First-principles data

Pd2B in Pnnm, no. 58 was studied in MACE-MPA-0 (machine-learned potential), where its bulk modulus K equals 186 GPa.

Within SevenNet-0 (machine-learned potential), Ir2FeCr in P2/m, no. 10 (superlattice with 2/2 periodicity) is found to have a bulk modulus K of 297 GPa.

Ta2Te2Se3S3 in Pm, no. 6 (superlattice with 1/1 periodicity) was studied in PET-MAD-S 1.6 (machine-learned potential), where its bulk modulus K equals 34 GPa.

Cu2AgI2Br2 in P-42m, no. 111 (superlattice with 2/2 periodicity) was studied in PET-MAD-S 1.6 (machine-learned potential), where its bulk modulus K equals 21 GPa.

Within GGA-PBEsol, IrRu2Hf3 in P4/mmm, no. 123 is found to have a bulk modulus K of 216 GPa.

Within PET-MAD-S 1.6 (machine-learned potential), Ga2InP2Sb in Imm2, no. 44 is found to have a bulk modulus K of 62 GPa.

Within MACE-MPA-0 (machine-learned potential), Ag2AuNi in R3m, no. 160 is found to have a bulk modulus K of 105 GPa.

AlRu2Nb in P4/mmm, no. 123 was studied in PET-OMat-S (machine-learned potential), where its bulk modulus K equals 221 GPa.

Within PET-MAD-S 1.6 (machine-learned potential), LaAuInGa2 in Imm2 is found to have a bulk modulus K of 84 GPa.

PbInNi4La2 in Pmm2, no. 25 (superlattice with 1/1 periodicity) was studied in PET-OMat-S (machine-learned potential), where its bulk modulus K equals 73 GPa.

VGa2PO8 in P-4, no. 81 (superlattice with 1/1 periodicity) was studied in SevenNet-l3i5+D3(BJ) (machine-learned potential), where its bulk modulus K equals 17 GPa.

Within PET-OMat-S (machine-learned potential), Ni8IrCoNb2 in P-4m2, no. 115 (superlattice with 1/1 periodicity) is found to have a bulk modulus K of 220 GPa.

Bi4CuFe3Te4 in Pm, no. 6 was studied in SevenNet-0 (machine-learned potential) (remark: not the ground state; doubtful: it relaxed to a cell whose proportions differ from the given one's by over 8%), where its bulk modulus K equals 24 GPa.

Bi2PbSnO4Cl2 in Amm2, no. 38 was studied in MACE-MPA-0 (machine-learned potential), where its bulk modulus K equals 49 GPa.

Within PET-MAD-S 1.6 (machine-learned potential), cubic CdSe in F-43m, no. 216 is found to have a bulk modulus K of 48 GPa. Measurements on CdSe (wurtzite, P63mc) find a bulk modulus of 53 GPa.

Ag4CaBaGe4 in P4/nmm, no. 129 (superlattice with 2/2 periodicity) was studied in PET-MAD-S 1.6 (machine-learned potential), where its bulk modulus K equals 67 GPa.

CsRhS2 in R-3m was studied in PET-OMat-S (machine-learned potential), where its bulk modulus K equals 60 GPa.

ordered Cd0.5Hg0.5Se in P-4m2, no. 115 (superlattice with 1/1 periodicity) was studied in DFT-LDA, where its bulk modulus K equals 58 GPa.

Ru3V2Ge2 in R3m, no. 160 was studied in PET-OMat-S (machine-learned potential), where its bulk modulus K equals 208 GPa.

Within HSE, Al2NbTi in P4/mmm, no. 123 (superlattice with 2/2 periodicity) is found to have a bulk modulus K of 139 GPa.

CaGeN in P4/nmm, no. 129 was studied in r²SCAN, where its bulk modulus K equals 89 GPa.

Ru2Ge in Pnma was studied in MACE-MPA-0 (machine-learned potential), where its bulk modulus K equals 278 GPa.

U2SbAsSe2 in P-4m2, no. 115 (superlattice with 1/1 periodicity) was studied in SevenNet-0 (machine-learned potential), where its bulk modulus K equals 77 GPa.

ZnCaP in C2/m, no. 12 was studied in PET-OMat-S (machine-learned potential), where its bulk modulus K equals 56 GPa.